Calculated properties

According to PBE0, the point defect As_P in low-temperature monoclinic BiPO4 (1 out of 4) has a calculated widest gap near the Fermi level of 5.773 eV and a calculated gap between filled and empty levels of 5.773 eV. Experiment gives undoped BiPO4 (P21/c) a band gap of 3.87 eV (powder, diffuse reflectance).
According to GAM, the point defect Ag_Au in LaAu2ZnGa in I-4m2, #119 (1 out of 10) has a density of states within about 0.4 eV of the Fermi level of 0.727 states/eV per atom.
At the r2SCAN level, the point defect Li_Mg (9-fold site) in Mg4La3Sc in P4/mmm, #123 (x_Li = 25%) shows a lattice constant a of 3.859 Å, a lattice constant c of 15.51 Å, a mean distance from the doped site to its 9 nearest neighbours of 3.269 Å and a change in volume per atom of -1.386 %.
According to PET-OMat-S (machine-learned potential), the neutral point defect Ir_V in TaVMn2Ir2Al2 in P-4m2, #115 (vs. pure elements, 32 atoms/cell) has a defect formation energy of 1.76 eV.
According to r2SCAN, a (010)-oriented MnBiS2Cl surface in Pnma, #62 (7.7 Å thick) (remark: not the ground state) has an electron affinity of 3.82 eV.
According to HSE12s, the (010) surface of GeSiCSn in Pmm2 (16.9 Å film) (remark: doubtful) has a density of states within about 0.2 eV of the Fermi level of 0.202 states/eV per atom.
According to PBEsol, BaMg2N2O8 in P-3 has a highest zone-centre vibration of the computed cell of 1085 cm⁻¹.
According to GW (G0W0 from HSE06), the point defect Ir_Rh (site 1 of 2) in RhSi3As2 in P1, #1 (1 out of 6) has a calculated widest gap near the Fermi level of 1.127 eV and a calculated gap between filled and empty levels of 1.127 eV.
According to r2SCAN, the neutral point defect Y_Pt (site 2 of 5) in Y2Pt8P in Cm, #8 (33-atom supercell) has a largest shift of a host atom of 1.031 Å.
According to PBEsol, a (100) slab of LaRhPdP2 (~8 Å thick, indexed on the ordered crystal's axes, outermost La replaced by Nd) has a net moment of 0.34 μB/atom.
At the PBEsol level, the neutral point defect Mo_Ga in MoCoGa in I4mm, #107 (27-atom supercell) (remark: doubtful) shows a net spin moment of the cell of 4.063 μB.
At the MACE-MPA-0 (machine-learned potential) level, Mn substituting for Pt in PtAuAgZn in P4mm (1 in 8) shows a substitution energy of 0.50 eV.
According to PBEsol, the (110) surface of MgHfZrAg in P4mm (11.1 Å film) has a surface energy of 1.64 J/m2.
At the HSE06 level, the (11-20) surface of La2ZnPtO6 in R-3 (8.5 Å film) shows a calculated smallest direct gap of 2.219 eV.
At the PBEsol level, P substituting for As in Ti3Mn3SiAs2 in P-62m (1 in 6) (remark: doubtful: the cells may be in different spin or electronic states, so their differences needn't come from the stated change) shows a density of states within about 0.4 eV of the Fermi level of 0.631 states/eV per atom, a spin polarisation near the Fermi level of -0.17 %, a net spin moment of the cell of 2.465 μB and a largest spin moment on one atom of 0.454 μB.
According to vdW-DF3-opt2, a (010)-oriented Ca5ZnO6 surface in C2/m, #12 (14.9 Å thick) has an electron affinity of 2.01 eV.
According to PET-MAD-S 1.6 (machine-learned potential), LaZnSi in I41md has a shear modulus (Hill average) of 35.00 GPa, a Young's modulus (Hill average) of 87.87 GPa, an elastic constant C11 of 104.3 GPa, an elastic constant C12 of 39.75 GPa, an elastic constant C13 of 32.70 GPa and an elastic constant C33 of 120.2 GPa.
According to PBEsol, a (010) slab of Sr2FeTaO6 (roughly 11 angstroms thick) (remark: not the ground state) has a net moment of 0.50 μB/atom.
At the r2SCAN level, a (11-20)-oriented Co3PdNi2 surface in P3m1, #156 (6.3 Å thick) shows a density of states within about 0.2 eV of the Fermi level of 0.845 states/eV per atom, a spin polarisation near the Fermi level of -65.71 % and a largest spin moment on one atom of 2.171 μB.
According to HSE06, Co3CuNi in Cm, #8 (remark: doubtful: the cell isn't fully relaxed) has a calculated band gap of 0.00 eV.
According to r²SCAN+D3(BJ), Hg3As2Cl2 in P-1, #2 has a lattice constant a of 4.366 Å, a lattice constant b of 5.973 Å and a lattice constant c of 8.339 Å.
At the LDA level, Bi substituting for Sn in SnSi2As4 in P-42m (1 in 4) (remark: doubtful: it includes the strain energy of another functional's geometry) shows a substitution energy of 0.80 eV.
According to r²SCAN+rVV10, a (101)-oriented V2Mn3Al surface in P4/mmm, #123 (8.2 Å thick) (remark: doubtful) has a density of states within about 0.2 eV of the Fermi level of 0.668 states/eV per atom, a spin polarisation near the Fermi level of -7.75 % and a largest spin moment on one atom of 4.005 μB.
At the rev-vdW-DF2 level, the point defect Zr_Ti in Ti2WAl in Fm-3m, #225 (1 out of 16) shows a density of states within about 0.4 eV of the Fermi level of 0.691 states/eV per atom.